DFT results

orthorhombic Cu3Ge by vdW-DF3-opt1 => density of states within about 0.2 eV of the Fermi energy 0.278 states/eV per atom
monoclinic TaW3S4Se4 (No. 8), Cl at the Se position (Cl_{Se}) (site 4 of 4), 1-in-8 replacement by vdW-DF-C09 => density of states within about 0.4 eV of the Fermi energy 0.180 states/eV per atom
tetragonal HfTi3C2N2 (No. 99) by GGA-PBEsol => compression modulus 271 GPa
orthorhombic barium zinc copper hydride Ba4ZnCuH12 (No. 65) by revTPSS => density of states within about 0.4 eV of the Fermi energy 0.134 states/eV per atom
monoclinic intermetallic Ca5Au2 (No. 15) by r²SCAN => closest atom–atom distance 2.971 Å
cubic ordered Hf0.5Ti0.5Cr2 (No. 216), neutral Hf-on-Ti antisite defect (Hf_{Ti}), cell size N_atoms = 24 by SCAN => density of states within about 0.4 eV of the Fermi energy 0.674 states/eV per atom
tetragonal intermetallic Y2ZnAl (No. 123), neutral Y-on-Al antisite defect (Y_{Al}), cell size N_atoms = 32 by HSE12s => density of states within about 0.4 eV of the Fermi energy 0.643 states/eV per atom
hexagonal intermetallic YCuPb (No. 186) by r²SCAN => lattice parameter along the a axis 4.578 Å, c 7.404 Å, theoretical density 8.887 g/cm³, mean nearest-neighbor separation 2.805 Å, closest atom–atom distance 2.742 Å; vs experiment: a = 4.559, c = 7.333 Å (X-ray powder diffraction)
orthorhombic strontium scandium oxide SrSc2O4 (No. 63), Pb at the Sc position (Pb_{Sc}), 1-in-12 replacement by HSE => lattice parameter along the a axis 3.205 Å, cell length b 10.51 Å, c 10.65 Å, mean distance between the dopant and its 6 nearest neighbours 2.322 Å, relative change in volume per atom 2.204 %
BaCu3S3 (Pm-3n), neutral S interstitial, 28-atom cell by HSE => density of states within about 0.4 eV of the Fermi energy 0.243 states/eV per atom
orthorhombic magnesium cadmium zinc oxide MgCdZn4O6 (No. 65) by GGA-PBEsol (remark: doubtful: it relaxed to a cell whose proportions differ from the given one's by over 8%) => compression modulus 171 GPa
orthorhombic Ge2Si5C (No. 38), neutral O at an interstitial site (O_{i}), 32-site supercell, all Δμ = 0 relative to the elemental phases by GGA-PBEsol => formation energy E_f -3.2 eV
tetragonal strontium tin germanide Sr2SnGe2 (No. 127), neutral Ge vacancy (V_{Ge}), 30-site supercell, all Δμ = 0 relative to the elemental phases by BEEF-vdW (remark: doubtful: it includes the strain energy of another functional's geometry) => formation energy E_f 0.6 eV
orthorhombic zirconium tantalum molybdenum sulfide ZrTa2MoS8 (No. 25), neutral Mo-on-Ta antisite defect (Mo_{Ta}) (site 2 of 2), 24-site supercell, all Δμ = 0 relative to the elemental phases by GGA-PBEsol (remark: doubtful: it includes the strain energy of another functional's geometry) => formation energy E_f 0.8 eV
tetragonal intermetallic Rh2NiGa3 (No. 123), Al at the Ga position (Al_{Ga}) (14-fold site), 1-in-12 replacement by vdW-DF2 (remark: doubtful: it includes the strain energy of another functional's geometry) => ΔE_sub -1.2 eV
TlCl2Br (Cm) by PET-OMat-S+D3(BJ) (machine-learned potential) => compression modulus 12 GPa